We ran PET-MAD-S 1.6 (machine-learned potential) on HfZrTi2Ge8 in Pmm2 (1 + 1 superlattice) and found that its formation energy from the elements is -0.47 eV/atom.
When KGdSeS in P2/m is calculated with PBEsol, the formation energy from the elements is -1.84 eV/atom.
We ran r²SCAN on Mg2Au4AlGa in P-6m2 (2 + 2 superlattice) and found that its formation energy from the elements is -0.50 eV/atom.
We ran HSE06 on CoPdSi2 in Pmn21 (2 + 2 superlattice) and found that its formation energy from the elements is -0.47 eV/atom.
We ran r2SCAN+rVV10 on CsNiCl3-type cesium cadmium bromide and found that its formation energy from the elements is -1.69 eV/atom. Measurements on it find a formation enthalpy of -743 kJ/mol, or -1.54 eV/atom (powder, 298.1 K, solution calorimetry).
We ran HSE06 on ZrTiPt2Si4 in Amm2 (1 + 1 superlattice) and found that its formation energy from the elements is -0.83 eV/atom.
When Hf2Nb2C2SeS in P3m1 (2 + 2 superlattice) is calculated with r2SCAN+rVV10 (remark: doubtful: it includes the strain energy of another functional's geometry), the formation energy from the elements is -1.21 eV/atom.
We ran PBEsol on V2RuPt in Pmmm (3 + 3 superlattice) and found that its formation energy from the elements is -0.34 eV/atom.
When Sc2HfZrN4 in P4/mmm (1 + 1 superlattice) is calculated with r²SCAN, the formation energy from the elements is -2.17 eV/atom.
We ran PBEsol on Ag2Au in P-3m1 and found that its formation energy from the elements is -0.03 eV/atom.
When TaIrP in Pnma is calculated with HSE06 (remark: doubtful: it includes the strain energy of another functional's geometry), the formation energy from the elements is -0.82 eV/atom.
When MnFeCo2Ge2 in Pmc21 (1 + 1 superlattice) is calculated with MACE-MPA-0 (machine-learned potential), the formation energy from the elements is -0.17 eV/atom.
We ran PET-OMAD-S (machine-learned potential) on AlAs (aluminum arsenide) in P42/mnm and found that its formation energy from the elements is -0.36 eV/atom. When AlAs (F-43m) is measured, the formation enthalpy is -120 kJ/mol.
We ran HSE06 on Rb2Al2BiAsH2 in Pc (2 + 2 superlattice) and found that its formation energy from the elements is -0.42 eV/atom.
When HfTiTe4 in C2/m is calculated with HSE06+D3(BJ) (remark: doubtful: it includes the strain energy of another functional's geometry), the formation energy from the elements is -0.86 eV/atom.
We ran LDA on CoPtNiSi3 in R3m (remark: doubtful: it includes the strain energy of another functional's geometry) and found that its formation energy from the elements is -0.44 eV/atom.
When NbWGa in I4mm is calculated with PBEsol+SOC (remark: doubtful: it includes the strain energy of another functional's geometry), the formation energy from the elements is -0.07 eV/atom.
We ran r²SCAN on Au2MnRhS4 in P2/c (2 + 2 superlattice) (remark: doubtful: it includes the strain energy of another functional's geometry) and found that its formation energy from the elements is -0.43 eV/atom.
We ran r²SCAN on NbVReMoB4 in Cm (1 + 1 superlattice) and found that its formation energy from the elements is -0.63 eV/atom.
When Cs3RbK2BiAs in P3m1 (1 + 1 superlattice) is calculated with r²SCAN, the formation energy from the elements is -0.46 eV/atom.
When NiIn2 in I4/mcm is calculated with SevenNet-0 (machine-learned potential), the formation energy from the elements is -0.16 eV/atom.
We ran PET-OMat-S (machine-learned potential) on Ni2MnFe in Pmma (2 + 2 superlattice) (remark: not the ground state; doubtful: it relaxed to a cell whose proportions differ from the given one's by over 8%) and found that its formation energy from the elements is -0.03 eV/atom.
We ran LDA on NbMoIr2Co4 in Pm (1 + 1 superlattice) (remark: doubtful: it includes the strain energy of another functional's geometry) and found that its formation energy from the elements is -0.29 eV/atom.
We ran PBEsol on Mn2CoNi in Cmmm and found that its formation energy from the elements is 0.04 eV/atom.
When BaCuSb in P63/mmc is calculated with PBEsol+D3(BJ), the formation energy from the elements is -0.69 eV/atom.
When Rh2Ag in P-3m1 is calculated with r²SCAN, the formation energy from the elements is 0.16 eV/atom.
When Li2RuIrNi2Ga2 in P-4m2 (1 + 1 superlattice) is calculated with PBEsol, the formation energy from the elements is -0.24 eV/atom.
When InAg3Sb in Pmmn is calculated with PBEsol, the formation energy from the elements is 0.01 eV/atom.
We ran RPA@r2SCAN on NaCl-type indium monoselenide and found that its formation energy from the elements is -0.51 eV/atom. Measurements on InSe (phase not stated) find a formation enthalpy of -28 kcal/mol (298 K).
We ran vdW-DF2 on Pd3Ag2Sb in Cmmm (remark: doubtful: it includes the strain energy of another functional's geometry) and found that its formation energy from the elements is 0.03 eV/atom.
When HfZrTiN in Cm (1 + 1 superlattice) is calculated with BEEF-vdW, the formation energy from the elements is -0.86 eV/atom.
We ran TPSS on chalcopyrite MgSiAs2 in I-42d (remark: doubtful: it includes the strain energy of another functional's geometry) and found that its formation energy from the elements is -0.34 eV/atom.